rev-vdW-DF2 gives 1T-germanium(II) iodide a cell volume per atom of 35.6 Å^3/atom. In the lab, GeI2 (P-6m2) shows a volume of 32.94 Å³/atom (diffraction).
MACE-MPA-0 (machine-learned potential) gives GaScO$_{3}$ (R3c) a cell volume per atom of 11.0 Å^3/atom.